DFT results

crystal, symmetry, system, theory, remark, result, lab value
Cu₂Y(100), #74, 6.4 Å slab, r2SCAN, -, density of states within about 0.2 eV of the Fermi energy 0.716 states/eV per atom, -
W₃MoS₈, #44, -, GFN1-xTB (tight binding), -, computed max. energy gap near E_F 1.422 eV; computed electronic gap between occupied and empty levels 1.422 eV, "Mo0.25W0.75S2 (alloy, P63/mmc): band gap 2.27 eV (1 layer, 300 K, scanning tunnelling spectroscopy)"
PtSnS₄, #12, "As-on-S substitution (AsS) (next to 2 Pt and 1 Sn), 1-in-24 replacement", PBEsol, "doubtful: the moment doesn't fit the electron count, so bands are partly filled on this k-mesh", total spin magnetic moment of the cell 0.847 μ_B; largest local magnetic moment (spin contribution) 0.328 μ_B, -
WZ InP(11-20), -, 4.2 Å slab, r2SCAN, -, electron affinity (EA) 3.50 eV, InP (F-43m): electron affinity 4.4 eV (approximate value)
NbTi₃CN₃(010), #8, 7.5 Å slab, r2SCAN, doubtful: it includes the strain energy of another functional's geometry, surface formation energy 3.06 J m⁻², -
hexagonal FeSe, #194, "Sb-on-Se substitution (SbSe), 1-in-16 replacement", LAK, -, density of states within about 0.4 eV of the Fermi energy 0.822 states/eV per atom; degree of spin polarisation around E_F -41.71 %; total spin magnetic moment of the cell 51.63 μ_B; largest local magnetic moment (spin contribution) 3.230 μ_B, -
AgBr, #216, -, r2SCAN+D4, -, longitudinal sound speed in the polycrystalline material 2.638 km/s; S-wave velocity of the polycrystalline material 0.562 km/s; Debye temperature from elastic wave velocities 61.61 K, "AgBr (Fm-3m): longitudinal speed of sound 3.06 km/s (low temperature, LA phonon velocity near zone centre); AgBr (phase not stated): Debye temperature 144 K (100 to 300 K, calorimetric, chosen to fit specific heat at 100-300 K)"
C54 TiSi₂, #70, "neutral N in an interstitial position (Nᵢ), biaxially strained by -3% in the (010) plane, supercell of 36 atoms, silicon-rich", LDA, doubtful: it includes the strain energy of another functional's geometry, E_form 0.36 eV, -
AlFe₂O₄ spinel, #227, "Pb-on-Al substitution (PbAl), 1-in-4 replacement", PBEsol, doubtful, energy of substitution 5.77 eV, -
L12 GaFe₃(111), #221, 6.2 Å slab, PBEsol, -, vacuum work function 4.99 eV, -
PbCoNb, #216, -, PBEsol, -, arithmetic mean of the Voigt and Reuss shear moduli 67.87 GPa; Young's modulus (Voigt–Reuss–Hill average) 178.6 GPa; C11 290.4 GPa; C12 96.65 GPa; C44 53.32 GPa, -
Na2PdC2, P-3m1, "(11-20) surface, 6.7 Å film", HSE06@PBE, -, ionization energy 4.84 eV, -
Cr23C6-type Co₂₃B₆, -, "neutral B vacancy (VB), 29-atom supercell, Co-rich conditions", PET-OMat-S (machine-learned potential), -, E_form 1.00 eV, -
Na₃PSe₄(001), #114, 11.2 Å slab, PBE, -, electron affinity (EA) 3.93 eV, -
ZnMgTe₂(11-20), #156, 8.8 Å slab, PBEsol, -, ⟨d_NN⟩ 2.635 Å; vertical distance between the film's topmost and bottommost nuclei 7.322 Å; minimum atomic pair distance r_min 2.565 Å, -
wolframite-type WNiO₄(001), -, 9.8 Å slab, HSE06, -, magnetic moment per atom 0.33 Bohr magnetons per atom, -